RbAuI3 (C2/m) | BEEF-vdW | formation energy -0.71 eV per atom
Co2TiGa (Fm-3m) | B3LYP | formation energy -0.49 eV per atom; vs observed: formation enthalpy -216.8 kJ/mol (powder, 298 K, high-temperature direct synthesis calorimetry)
LiBa4Ga5Se12 (P-421c) | r²SCAN | formation energy -1.44 eV per atom
SmRh2 (Fd-3m) | PBEsol | formation energy -0.68 eV per atom; vs observed: formation enthalpy -196.5 kJ/mol (direct synthesis calorimetry at 1273 K)